Simulation summary

DFT-LDA predicts that Hg2BrI (I4mm) has an orientationally averaged effective hole mass (harmonic average) of 0.604 m_e.
Experiment gives unstrained FeP (Pnma) a volume of 11.80 Å³/atom (diffraction). DFT (PBEsol) gives murashkoite (FeP) (+1% biaxial strain in the (010) plane) a cell volume per atom of 11 Å3/atom.
r2SCAN meta-GGA predicts that Cs₂CdSeSO₆ (R3m, #160) (at 4.5 GPa) has a cell volume per atom of 17 Å3/atom.
DFT-LDA predicts that Li4ClI3 (P3m1) has a bulk elastic modulus of 17 GPa.
Experimentally, Fe3Sn (P63/mmc) has a = 5.464, c = 4.353 Å (powder, X-ray diffraction). DFT (PBEsol) predicts that intermetallic Fe₃Sn (P6₃/mmc, #194) (spins alternating (0001) planes) (remark: doubtful) has a cell parameter along the c axis of 4.374 Å.
DFT (PBEsol) gives TiTaSi₂ (titanium tantalum silicide) (P4/mmm, #123) a formation energy of -0.3 eV/atom.
Experiment gives unstrained MnB2 (P6/mmm) a volume of 7.93 Å³/atom (diffraction). DFT (PBEsol) predicts that MnB₂ (manganese boride) (P6/mmm, #191) (+1.5% biaxial strain in the (0001) plane) has a cell volume per atom of 8 Å3/atom.
DFT (PBEsol) predicts that intermetallic Cr₃Mn₃Bi₂ (P6̄m2, #187) has a net magnetization of 0.8 Bohr magnetons per atom.
DFT (PBE) gives LiAgCuSe₂ (lithium silver copper selenide) (C2/m, #12) a computed band-gap energy of 0.0 eV.
r2SCAN meta-GGA predicts that ordered Si₀.₅Ge₀.₅ (R3̄m, #166) (+0.5% uniaxial strain along [0001]) has an electron band mass of 0.22 m_e.
In experiments on GeS (Pnma), the volume is 20.48 Å³/atom (diffraction). r2SCAN meta-GGA gives GeS (P6₃/mmc, #194) a cell volume per atom of 20 Å3/atom.
PBE0 gives La2TaNbO8 (P2) (-1% uniaxial strain along [001]) a computed lowest direct band-gap energy E_dir of 6.034 eV.